- cubic HgRbCl<sub>3</sub> (Pm-3m, #221): r²SCAN density of states within about 0.2 eV of the Fermi level 0.036 states/eV per atom
- Si5GeN8 (Pm), -1.5% biaxial strain in the (001) plane: HSE06@PBE calculated smallest direct gap 5.702 eV
- SiC (P63/mmc): LDA density of states within about 0.2 eV of the Fermi level 0.118 states/eV per atom
- hexagonal NbTiCN (P-6m2, #187): PET-MAD-S 1.6 (machine-learned potential) formation energy -1.09 eV per atom
- tetragonal TaLaCd<sub>2</sub>N<sub>4</sub> (I-4m2, #119), at 12 GPa: PBEsol volume 13.0 Å³ per atom
- WMoRu6 (P-6m2), -3% biaxial strain in the (11-20) plane: PBE strain normal to the (11-20) plane 2.713 %
- FeO (I-4m2), at 1.5 GPa: LDA density of states within about 0.4 eV of the Fermi level 1.084 states/eV per atom, largest spin moment on one atom 2.163 μB; vs measured: FeO (Fm-3m): ordered moment = 4.03 μB (for Fe, for the composition Fe₀.₉₉O, at 8 K, by neutron diffraction, on a powder)
- rhombohedral silver antimonate (R-3, #148), on the lattice of NaSbO3: LAK electron effective mass 0.26 electron masses
- orthorhombic Cd<sub>2</sub>AgCCl (Pmm2, #25), Pmm2 order: PET-OMAD-S (machine-learned potential) energy relative to the P4mm order -0.026 meV/atom
- orthorhombic VNb<sub>2</sub>N<sub>3</sub> (Immm, #71), at 4.5 GPa: WC calculated band gap 0.00 eV
- orthorhombic ordered Sc<sub>0.5</sub>Al<sub>0.5</sub>YN<sub>2</sub> (Cmmm, #65): PBEsol density 5.117 g/cm³, mean distance to the nearest neighbour 2.222 Å, lattice constant a 6.504 Å, lattice constant b 9.401 Å, lattice constant c 3.246 Å, mean distance from the Y site to its 6 nearest neighbours 2.320 Å
- rhombohedral V<sub>2</sub>BiTaLi<sub>4</sub>O<sub>12</sub> (R3, #146), +1.6% biaxial strain in the (0001) plane: MACE-MPA-0 (machine-learned potential) energy relative to the unstrained cell 3.218 meV/atom, mean in-plane stress, positive in tension 2.963 GPa
- Heusler InCo<sub>2</sub>Fe (Fm-3m, #225), +2% uniaxial strain along [111]: PET-OMat-S (machine-learned potential) energy relative to the unstrained cell 3.379 meV/atom, uniaxial stress, positive in tension 3.904 GPa
- tetragonal ordered Ba<sub>0.5</sub>Sr<sub>0.5</sub>RuO<sub>3</sub> (P4/mmm, #123), -4.5% biaxial strain in the (001) plane: WC (remark: doubtful) spin polarisation near the Fermi level 20.50 %, largest spin moment on one atom 0.480 μB
- monoclinic GaBiO<sub>3</sub> (C2/m, #12): PBE+D4 volume 13.6 Å³ per atom
- orthorhombic Bi<sub>2</sub>ScNaAs<sub>2</sub> (Pmm2, #25): PBE (remark: doubtful) density of states at the Fermi level 0.427 states/eV per atom